DFT results

[r²SCAN] NaLiS in P4/nmm, No. 129: calculated Eg = 3.96 eV
[B1WC] MgZn2O3 in I4/mmm, No. 139: calculated Eg = 3.07 eV; vs measured: MgZn2O3 (alloy, P63mc): band gap 3.99 eV (film, optical transmission)
[r2SCAN+D3(BJ)] Li2O in Fm-3m, +2.25% shear strain between [001] and [110]: calculated Eg = 5.80 eV; vs measured: unstrained Li2O (Fm-3m): band gap 8.0 eV
[optB86b-vdW] β-PbO, (100) plane strained biaxially by +1%: calculated Eg = 1.99 eV; vs measured: unstrained PbO (massicot (β), Pbcm): band gap 2.8 eV (approximate value)
[r²SCAN] AgZn2AlS4 in I-42m, No. 121, lattice parameters set to NaZn2AlS4 values: calculated Eg = 2.23 eV
[HISS] WMoGe4 in Cmmm: calculated Eg = 0.00 eV
[HISS+SOC] RbCaCO3F in P-6m2: calculated Eg = 7.08 eV
[LDA] ordered Sr0.5Ca0.5Cd in Amm2, No. 38, lattice parameters set to SrCaAg2 values: calculated Eg = 0.00 eV
[B3PW91] ScAlCO in R-3m, No. 166: calculated Eg = 1.62 eV
[DD-r2SCANH] Sc2InGaN4 in P2/m, No. 10, (001) plane strained biaxially by +1.6%: calculated Eg = 2.62 eV
[HSE06+D3(BJ)] ZnTe in C2/m: calculated Eg = 1.52 eV; vs measured: ZnTe (F-43m): band gap 2.3 eV (300 K)
[DD-r2SCANH+SOC] Cs4TlBr5 in I4, No. 79, under biaxial strain of +1% in the (001) plane, other dimensions fixed: calculated Eg = 6.10 eV
[HSE06] SrHg3Ga in I4mm, No. 107, uniaxially strained by +0.75% along [100]: calculated Eg = 0.00 eV
[HSE06] Al6Si5 in R-3c, No. 167, lattice parameters set to Al6Ge5 values: calculated Eg = 0.96 eV
[RS-DDH] hexagonal Li3P in P63/mmc: calculated Eg = 1.43 eV
[HSE06] W2NbIr in P42/mmc, No. 131, lattice parameters set to Ta2NbIr values: calculated Eg = 0.00 eV
[HLE16] CsCuC2 in P4/mmm, No. 123: calculated Eg = 3.35 eV
[DD-PBE0] Sr2CaO2ClBr in I4mm, No. 107: calculated Eg = 5.81 eV
[WC] TiFeCoAl in F-43m (remark: doubtful: the gap is so narrow that the bands may be crossed or inverted): calculated Eg = 0.07 eV
[DD-r2SCANH] Ca2YAgSe4 in P2/m, No. 10: calculated Eg = 2.12 eV
[HSE06+D3(BJ)] Hf2SnSSe5 in P3m1, No. 156: calculated Eg = 0.97 eV
[HSE06] MoCo in P4/mmm, No. 123, lattice parameters set to MoIr values: calculated Eg = 0.00 eV
[vdW-DF-cx] Sr2CuZnO4 in P4/mmm, No. 123, lattice parameters set to Ba2CuZnO4 values: calculated Eg = 0.00 eV
[r²SCAN] CaScZn4 in Pmmm, +2% biaxial strain in the (001) plane: calculated Eg = 0.00 eV